Calculated properties

PBEsol run on InGaAl₂Se₆ (space group #164) finished: bulk modulus = 43 GPa
PBE run on NiTaC₂ (space group #62) finished: lattice parameter a = 7.961 Å, lattice constant b = 2.630 Å, unit-cell parameter c = 7.383 Å
PBE run on zircon-type scandium(III) phosphate, biaxial ε∥ = +1%, (001) plane (remark: without LO-TO splitting) finished: ω_max(Γ) = 1023 cm-1
PBE+D4 run on LaSbN₂Cl₂ (space group #25) (remark: doubtful: the average over energy may be far from the value at the Fermi level itself, and can even change the other way) finished: electronic DOS in a window of about ±0.2 eV centered on the Fermi energy = 0.295 states/eV per atom
PBE run on Hf₅ZrN₆ (space group #12) finished: electronic DOS in a window of about ±0.4 eV centered on the Fermi energy = 0.294 states/eV per atom
revTPSS run on NaCl-type holmium monoarsenide, biaxial ε∥ = +3%, (110) plane (remark: not the ground state) finished: avg. Fermi velocity vF = 1.302 10⁵ m/s, maximum site-projected spin moment = 3.731 μ_B
LDA run on GaAlCO (space group #156), at p = 20 GPa (remark: doubtful: the average over energy may be far from the value at the Fermi level itself, and can even change the other way) finished: electronic DOS in a window of about ±0.2 eV centered on the Fermi energy = 0.103 states/eV per atom
PET-OMat-S (machine-learned potential) run on CuPt-ordered InGaSb2 (space group R3m), -2% biaxial strain in the (0001) plane finished: V/N = 32 Å3/atom
RPBE run on Ti₇TaSiC₃ (space group #8), shear strain of +4.5% between the [001] and [010] directions finished: electronic DOS in a window of about ±0.4 eV centered on the Fermi energy = 0.714 states/eV per atom
LDA run on LiZn₂InSe₄ (space group #121), at p = 0.5 GPa finished: computed band gap Eg = 1.3 eV
PBE run on Au₃PdCu₄Sn₄ (space group #38) finished: electronic DOS in a window of about ±0.4 eV centered on the Fermi energy = 0.299 states/eV per atom
PBE+D3(BJ) run on Mo₄S₅Se₃ (space group #6), biaxial ε∥ = -2.4%, (001) plane finished: lattice parameter a = 5.395 Å, lattice constant b = 3.119 Å, unit-cell parameter c = 12.52 Å, density ρ = 6.155 g cm⁻³, avg. NN distance rNN = 2.415 Å, minimum first-shell coordination distance d_min of S = 2.380 Å
PBEsol run on WTa₅Cr₂N₈ (space group #8), in the unit cell of WMo₅Cr₂N₈ finished: net magnetization = 0.0 μB per atom
MACE-MPA-0 (machine-learned potential) run on Sr2MgMoO6 (space group Fm-3m) finished: V/N = 13 Å3/atom [observed: Sr2MgMoO6 (P-1): volume 12.27 Å³/atom (diffraction)]
PET-OMAD-S (machine-learned potential) run on hcp copper (space group #194), biaxial ε∥ = -2%, (0001) plane finished: energy relative to the unstrained structure = 9.010 meV/atom, mean in-plane normal stress in the tension-positive convention = -6.670 GPa
SevenNet-0 (machine-learned potential) run on InGaSbAs (space group I212121) finished: Debye temperature ΘD from the average sound velocity = 189.0 K